Simulation summary

Zr2O (P312, trigonal), neutral zirconium-site vacancy (VZr) (site 1 of 2), Zr-rich limit, 36-atom supercell | SevenNet-l3i5 (machine-learned potential) | formation enthalpy: 1.48 eV
BeZnTe2 (Pmn21, orthorhombic) | PET-MAD-S 1.6 (machine-learned potential) | bulk elastic modulus: 50 GPa
LaBiO2Te (I4mm, tetragonal), (100) surface, thickness t = 8.1 Å | HSE06 | ionization potential: 4.19 eV
RuPtZnAl (F-43m, cubic), (110) surface, thickness t = 8.5 Å | PBEsol | work function: 4.89 eV
MnPdP (P4/nmm), neutral P vacancy, 24-atom cell | PBEsol+DMFT | long-time d-shell moment in the paramagnet (maximum over sites): 2.831 Bohr magnetons | max. instantaneous d moment: 3.151 Bohr magnetons
CrMn2Si (P4/mmm, tetragonal), neutral silicon-site vacancy (VSi), supercell of 32 atoms | r2SCAN | electronic DOS in a window of about ±0.4 eV centered on the Fermi energy: 0.762 states/eV per atom
NbRu5Si4 (P4/mmm, tetragonal), (110) surface, thickness t = 8.2 Å | PBEsol | work function: 4.87 eV
InAlS3 (Cmc21, orthorhombic), two-dimensional (2D) nanosheet, 1L | r²SCAN+D3(BJ) | cleaving energy: 0.29 J/m²
TlCuS (P4/nmm, tetragonal) | r²SCAN+SOC (remark: doubtful: it includes the strain energy of another functional's geometry) | formation energy from the elements: -0.30 eV per atom [experiment: formation enthalpy = -88.31 kJ/mol (298 K, EMF of cells with a Cu+ solid electrolyte)]
SrGa4O7 (Pmn21, orthorhombic), neutral gallium-site vacancy (VGa) (site 1 of 2), supercell of 48 atoms | PBEsol | total spin magnetic moment of the cell: 1 Bohr magnetons | highest spin moment of any atom: 0.445 Bohr magnetons
CuCr5Se8 (I-4m2, tetragonal), neutral chromium-site vacancy (VCr) (6-fold site), pure-element reservoirs, 28-atom supercell | MACE-MPA-0 (machine-learned potential) | formation enthalpy: 2.30 eV
RhCo (I41/amd) | r²SCAN+rVV10 | electronic DOS in a window of about ±0.2 eV centered on the Fermi energy: 0.789 states/eV per atom | mean Fermi velocity ⟨v_F⟩: 3.585 10⁵ m/s | spin polarization around the Fermi energy: -52.40 % | highest spin moment of any atom: 2.184 Bohr magnetons
IrBiS (P213), Pb substituting for Bi, 1 in 16 | HSE06 | theoretical largest energy gap near the Fermi level: 1.292 eV | theoretical gap between the highest occupied and lowest unoccupied levels: 0.000 eV
BaFe2Se4 (I4/m), (101) surface, 4.3 Å film | r2SCAN (remark: not the ground state; doubtful) | mean nearest-neighbour (NN) spacing: 2.349 angstrom | separation of the film's two opposite outermost atomic planes: 2.949 angstrom | smallest interatomic separation: 2.183 angstrom
Pb4TeSe3 (C2/m) | PET-OMAD-S (machine-learned potential) | atomic volume: 30.1 Å3/atom
K2AgCuTe2 (P-6m2, hexagonal), strontium-on-potassium substitution (SrK), site fraction 1/8 | r2SCAN | unit cell dimension a: 4.670 angstrom | lattice parameter c: 9.555 angstrom | avg. dopant–NN distance (12 neighbors): 3.532 angstrom | per-atom volume change ΔV/V_0: -1.179 %
WSSe (Pm, monoclinic), two-dimensional (2D) nanosheet, 4-layer stack | rev-vdW-DF2 (remark: doubtful) | ionization potential: 5.24 eV
ScPbIO6 (P312, trigonal) | r2SCAN | hole effective mass m_h* harmonically averaged over directions: 0.684 m_0
tetragonal Pt3Al (P4/mbm, tetragonal), bismuth-on-platinum substitution (BiPt) (site 3 of 3), site fraction 1/24 | vdW-DF3-opt2 | electronic DOS in a window of about ±0.4 eV centered on the Fermi energy: 0.436 states/eV per atom
perite (PbBiO2Cl), (110) surface, thickness t = 15.3 Å | PBEsol | ionization potential: 5.37 eV
W2B (I4/mcm, tetragonal), selenium-on-boron substitution (SeB), site fraction 1/8 | PBEsol | ΔE_sub: 3.88 eV
Mg2CdZn2Te5 (I-4m2, tetragonal) | HSE06 | formation energy from the elements: -0.77 eV per atom
Ru4CuAl5 (P4/m), (101) surface, 11.0 Å film | vdW-DF2 | electronic DOS in a window of about ±0.2 eV centered on the Fermi energy: 0.434 states/eV per atom
chalcopyrite AgAlTe2, gallium-on-aluminum substitution (GaAl), site fraction 1/8 | r2SCAN | unit cell dimension a: 6.377 angstrom | lattice parameter c: 12.09 angstrom | avg. dopant–NN distance (4 neighbors): 2.643 angstrom | per-atom volume change ΔV/V_0: -0.001 %